Calculated properties

We ran GGA-PBE on GaTiLa2S6 (space group Fm-3m) and found that its volume is 21.5 Å³ per atom.

When ScInO3 (space group R-3) is calculated with GGA-PBEsol, the volume is 12.2 Å³ per atom.

When Sn3GeSe8 (space group P2/m) (uniaxial [100] strain of +1%) is calculated with PBE+D3(BJ), the volume is 24.8 Å³ per atom.

We ran GGA-PBE on ZnCoLa4 (space group F-43m) and found that its volume is 28.0 Å³ per atom.

We ran GGA-PBE on Mo4NbTi (space group P2/m) and found that its volume is 16.1 Å³ per atom.

We ran GGA-PBEsol on TaTiSi2 (space group P-6m2) and found that its volume is 15.2 Å³ per atom.

We ran rev-vdW-DF2 on InSb (uniaxial [111] strain of -1.2%) and found that its volume is 36.4 Å³ per atom. When unstrained InSb (F-43m) is measured, the volume is 34.12 Å³/atom (diffraction).

When GaInSe2 (space group I4/mcm) (uniaxial [100] strain of +1.6%) is calculated with DFT-LDA, the volume is 23.7 Å³ per atom.